Simulation summary

PBEsol predicts that $\mathrm{Hg_{Al}}$ in ordered Sc$_{0.8}$Al$_{0.2}$N [R$\bar{3}$m] (1 out of 4) has a lattice constant a of 3.148 Å, a lattice constant c of 38.10 Å, a mean distance from the doped site to its 6 nearest neighbours of 2.299 Å and a change in volume per atom of 2.615 %.
PBE predicts that beta-Mn$_2$O$_7$V$_2$ (remark: not the ground state) has a lattice constant a of 6.437 Å, a lattice constant b of 8.741 Å and a lattice constant c of 5.052 Å. In experiments on Mn2O7V2 (C2/m), a = 6.71, b = 8.726, c = 4.97 Å (on the paper's own axes).
PBEsol predicts that CsO$_6$Os$_2$ [I4$_1$/amd] has a lattice constant a of 7.194 Å and a lattice constant c of 10.17 Å.
r2SCAN+D3(BJ) predicts that $\mathrm{Zr_{Sc}}$ in Cl$_3$Sc [R$\bar{3}$] (12.5% Zr-doped) has a lattice constant a of 6.358 Å, a lattice constant c of 17.56 Å, a mean distance from the doped site to its 6 nearest neighbours of 2.534 Å and a change in volume per atom of 0.314 %.
PBEsol predicts that N$_2$NbV [Pmm2] has a lattice constant a of 2.750 Å, a lattice constant b of 2.838 Å and a lattice constant c of 4.893 Å.
PBEsol predicts that $\mathrm{Zn_{In}}$ in ordered Sc$_{0.6}$In$_{0.4}$N [C2/m] (1 out of 6) has a lattice constant a of 10.60 Å, a lattice constant b of 3.193 Å, a lattice constant c of 7.788 Å, a mean distance from the doped site to its 6 nearest neighbours of 2.291 Å and a change in volume per atom of -1.229 %.
PBE gives HfN$_2$W [P3] a lattice constant a of 5.232 Å and a lattice constant c of 5.880 Å.
r2SCAN predicts that CNZr$_2$ [R$\bar{3}$m] has a lattice constant a of 3.288 Å, a lattice constant c of 16.14 Å, a density of 6.873 g/cm³, a mean distance to the nearest neighbour of 2.322 Å and a shortest distance between two atoms of 2.317 Å.